Sc4RuZnGa2 [R-3m]; DFT-PBEsol; density of states N(E) averaged over approximately EF ± 0.2 eV: 0.476 states/eV per atom
TlInPt [F-43m, cubic]; DFT-PBEsol; density of states N(E) averaged over approximately EF ± 0.2 eV: 0.452 states/eV per atom; Fermi velocity averaged over the Fermi surface: 9.069 10⁵ m/s; G_Hill: 22.81 GPa; isotropic Young's modulus in the Voigt–Reuss–Hill (VRH) scheme: 62.85 GPa; elastic stiffness constant C11: 118.1 GPa; elastic stiffness constant C12: 69.30 GPa
MnTe [P63/mmc, hexagonal], ε_[11-20] = -1%, uniaxial; TPSS (remark: not the ground state); density of states N(E) averaged over approximately EF ± 0.2 eV: 0.836 states/eV per atom; Fermi velocity averaged over the Fermi surface: 3.803 10⁵ m/s; spin polarisation in the vicinity of the Fermi level: -26.23 %; largest on-site spin moment: 3.669 μB [experimental value: MnTe (P63/mmc): ordered moment = 4.62 μB (for Mn, at 2 K, by neutron diffraction, on a single crystal)]
FeCo3 [Pm-3m, cubic]; DFT-PBEsol; density of states N(E) averaged over approximately EF ± 0.2 eV: 1.043 states/eV per atom; Fermi velocity averaged over the Fermi surface: 3.450 10⁵ m/s; spin polarisation in the vicinity of the Fermi level: -68.85 %; largest on-site spin moment: 2.633 μB